Computed values

[SevenNet-0 (machine-learned potential)] trigonal Ge₂Si₉C (P3m1, trigonal), +1.6% biaxial strain in the (0001) plane: volume per atom = 20 A^3/atom
[PBE+D3(BJ)] hexagonal Mo₃ReS₄Se₄ (P-6m2, hexagonal): volume per atom = 18 A^3/atom
[PET-OMat-S (machine-learned potential)] rhombohedral CoPd intermetallic (R-3m, rhombohedral), +0.75% uniaxial strain along [0001]: volume per atom = 13 A^3/atom
[PBEsol] tetragonal Cs₂AuPI₆ (P4/mmm, tetragonal): volume per atom = 37 A^3/atom
[r²SCAN] monoclinic AgCu₂Sn intermetallic (Pm, monoclinic), +3.6% uniaxial strain along [001]: volume per atom = 16 A^3/atom
[AM05] ZnSiPBi (R3m), at 1.5 GPa: volume per atom = 24 A^3/atom
[PBE] Ta2TiN3 (P-6m2), at 4 GPa: volume per atom = 10 A^3/atom
[revPBE] B20 FeSi, +2.4% uniaxial strain along [001]: volume per atom = 11 A^3/atom
[PBEsol] orthorhombic WMo₂Si₆ (tungsten molybdenum silicide) (C222, orthorhombic), +1.6% uniaxial strain along [010]: volume per atom = 13 A^3/atom
[SevenNet-l3i5 (machine-learned potential)] hexagonal HfTiSbP (P-6m2, hexagonal), P3m1 order with 5% unlike pairs: volume per atom = 19 A^3/atom
[PBEsol] ScCdInO4 (R3m), -1% biaxial strain in the (11-20) plane: volume per atom = 14 A^3/atom
[PBE] orthorhombic GaAlO₃ (gallium aluminum oxide) (Pmn2₁, orthorhombic): volume per atom = 14 A^3/atom
[PET-OMat-S (machine-learned potential)] Ba2TiMnO6 (P4/mmm) (remark: not the ground state): volume per atom = 13 A^3/atom
[r²SCAN] beta-Y₂Si₂O₇ (C2/m, monoclinic): volume per atom = 13 A^3/atom; vs experiment: volume 12.91 Å³/atom (100 K, diffraction)
[PBEsol] RbLaSn2O6 (I-42m): volume per atom = 13 A^3/atom
[r²SCAN] NbV4C3 (P63/mmc), at 5 GPa: volume per atom = 11 A^3/atom
[PBE] MgZnTe2 (P3m1), -1% biaxial strain in the (0001) plane: volume per atom = 32 A^3/atom
[PBEsol] tetragonal Ca₂ScMnBi₄ intermetallic (P-4m2, tetragonal): volume per atom = 28 A^3/atom
[PBEsol] HfZrV2W2 (Pmma): volume per atom = 17 A^3/atom
[PBE] cubic TcN (technetium nitride) (Pm-3m, cubic), at 3 GPa: volume per atom = 11 A^3/atom
[revPBE] In2GaPAs2 (Imm2): volume per atom = 28 A^3/atom
[PBE+D3(BJ)] tetragonal Rb₆BiAs (rubidium bismuth arsenide) (P4/mmm, tetragonal), at 3 GPa: volume per atom = 34 A^3/atom
[PET-MAD-S 1.6 (machine-learned potential)] cubic ordered GaAs₀.₂₅P₀.₇₅ (P-43m, cubic), -1.2% uniaxial strain along [110]: volume per atom = 21 A^3/atom
[MACE-MPA-0 (machine-learned potential)] In3AlO6 (R3): volume per atom = 12 A^3/atom